First-principles data

Compound & Symmetry & System & Theory & Remark & Result & experiment \\
\hline
CsK2ScP2O8 & P-3m1 & Sr incorporated on the K sublattice (SrK), 1-in-4 replacement & r2SCAN meta-GGA & - & calculated largest energy gap near the Fermi level 4.869 eV; calculated highest occupied to lowest unoccupied eigenvalue gap 0.000 eV & - \\
BaH2SiP4O14 & P-1 & - & DD-r2SCANH & - & calculated largest energy gap near the Fermi level 10.30 eV; calculated highest occupied to lowest unoccupied eigenvalue gap 10.30 eV & - \\
BaSr2CaTe4 & P2/m & Bi incorporated on the Te sublattice (BiTe) (next to 2 Ba, 1 Ca and 3 Sr), 1-in-16 replacement & r2SCAN0 & doubtful & calculated largest energy gap near the Fermi level 1.591 eV & - \\
CdSiP2 & I-42d & Na incorporated on the Cd sublattice (NaCd), 1-in-8 replacement & HSE06 hybrid DFT & - & calculated largest energy gap near the Fermi level 1.678 eV; calculated highest occupied to lowest unoccupied eigenvalue gap 0.000 eV; total spin moment per cell 1 μ_B; maximum site-projected spin moment 0.121 μ_B & undoped CdSiP2 (chalcopyrite, I-42d): band gap 2.2 eV (0 K) \\
Ge2Si & P2_1 & - & GFN1-xTB (tight binding) & - & calculated largest energy gap near the Fermi level 0.688 eV; calculated highest occupied to lowest unoccupied eigenvalue gap 0.688 eV & - \\
BaAgBiSe3 & P21/m & - & HSE06 hybrid DFT & - & calculated largest energy gap near the Fermi level 1.538 eV; calculated highest occupied to lowest unoccupied eigenvalue gap 1.538 eV & - \\
GaB4As5 & Cm & Al incorporated on the Ga sublattice (AlGa), 1-in-5 replacement & DD-r2SCANH & - & calculated largest energy gap near the Fermi level 1.133 eV; calculated highest occupied to lowest unoccupied eigenvalue gap 1.133 eV & - \\
KB2SbO6 & R-3 & - & GGA-PBEsol & - & calculated largest energy gap near the Fermi level 3.540 eV; calculated highest occupied to lowest unoccupied eigenvalue gap 3.540 eV & - \\
rock-salt SrO & Fm-3m & Er substituting for Sr, 25% Er & HSE06 hybrid DFT & doubtful & calculated largest energy gap near the Fermi level 3.750 eV; calculated highest occupied to lowest unoccupied eigenvalue gap 0.000 eV; total spin moment per cell 2.74 μ_B; maximum site-projected spin moment 2.740 μ_B & undoped SrO (Fm-3m): band gap 5.77 eV \\
tetragonal YNbO4 & I41/a & Mn substituting for Nb, 1 in 10 & r2SCAN meta-GGA & - & calculated largest energy gap near the Fermi level 2.036 eV; calculated highest occupied to lowest unoccupied eigenvalue gap 2.036 eV & undoped YNbO4 (C2/c): optical gap 4.3 eV (luminescence excitation spectrum) \\
RbAu2PSe4 & I222 & As incorporated on the P sublattice (AsP), 1-in-4 replacement & HSE06 hybrid DFT & - & calculated largest energy gap near the Fermi level 1.774 eV; calculated highest occupied to lowest unoccupied eigenvalue gap 1.774 eV & - \\
Sr4Ti3O10 & I4/mmm & Zr substituting for Sr (9-fold site), 12.5% Zr & DD-r2SCANH & doubtful: the moment doesn't fit the electron count, so bands are partly filled on this k-mesh & calculated largest energy gap near the Fermi level 3.171 eV; calculated highest occupied to lowest unoccupied eigenvalue gap 0.000 eV; total spin moment per cell 1.5 μ_B; maximum site-projected spin moment 0.368 μ_B & Sr4Ti3O10 (I4/mmm): band gap 3.39 eV (film, 49.3 nm, in the basal plane, ellipsometry and reflectivity) \\